Simulation summary

compound & symmetry & case & measured & theory & result \\
\hline
HoCo9In2 & P4/mbm & - & - & PBE & ΔE_f -0.06 eV/atom \\
Pb₂SSe & P4/mmm & uniaxial strain ∥ [001]: +2% & - & MACE-MPA-0 (machine-learned potential) & strain energy per atom 3.322 meV/atom; stress along the uniaxial loading direction (positive for tension) 1.770 GPa \\
PbTe₂Zn & P3m1 & - & - & HSE06 & theoretical smallest valence-to-conduction band gap at the same k-point 1.818 eV \\
Sb & Pm-3m & - & volume 31.55 Å³/atom (diffraction) & PET-OMat-S (machine-learned potential) & mean atomic volume 29.6 Å^3/atom \\